HSE gives the (110) surface of Zr2Ta2Rh in I4/mmm (7.0 Å film) a near-Fermi-level density of states (DOS, window half-width ≈ 0.2 eV) of 0.670 states/eV per atom.
r²SCAN+SOC gives SrMg2PtIn in No. 107 a near-Fermi-level density of states (DOS, window half-width ≈ 0.4 eV) of 0.500 states/eV per atom.
DFT-LDA predicts that NbW3CN3 in No. 187 has a near-Fermi-level density of states (DOS, window half-width ≈ 0.4 eV) of 0.349 states/eV per atom.
GGA-PBEsol gives a MnFe3Ni(110) slab in No. 107 (film thickness 3.9 Å) (remark: doubtful) a near-Fermi-level density of states (DOS, window half-width ≈ 0.2 eV) of 1.215 states/eV per atom, a spin polarization near the Fermi level of -6.24 % and a largest local spin magnetic moment μ_spin of 2.697 μ_B.
HSE gives a MgZnS2(010) slab in No. 26 (film thickness 6.8 Å) an ionization energy of 6.88 eV.
vdW-DF2 predicts that a neutral W-on-Ti antisite defect (WTi) (site 1 of 2) in WTi3O8 in No. 10 (periodic cell with 24 atoms) (remark: doubtful: the cells may differ in a second way, such as a distortion that only some of them made, so their differences needn't come from the stated change) has a near-Fermi-level density of states (DOS, window half-width ≈ 0.4 eV) of 0.407 states/eV per atom.
GGA-PBEsol predicts that magnesium germanium nitride in No. 122 has a computed direct band gap of 2.592 eV. When MgGeN2 (Pna21) is measured, the band gap is 4.28 eV (film, optical transmittance).
HSE predicts that a B-on-Cu substitution in chalcopyrite copper aluminum selenide (1 in 8) (remark: doubtful) has a net spin magnetic moment per cell of 0.000 μ_B.
DFT-LDA gives a K2BC3N3(010) slab in No. 43 (film thickness 10.0 Å) a computed direct band gap of 2.359 eV.
r²SCAN predicts that SnTeO5 in No. 15 has a conduction-band effective mass of 0.42 mₑ.
DFT-LDA gives Br replacing S (BrS) (site 6 of 8) in HfSn2PtS8 in No. 156 (1 in every 24 substituted) (remark: doubtful) a computed widest gap in the density of states around EF of 0.403 eV.
r²SCAN gives La4Pt3Au in Pmm2 a length of lattice vector a of 3.999 Å, a cell parameter along the b axis of 4.602 Å and a c-axis lattice parameter of 11.25 Å.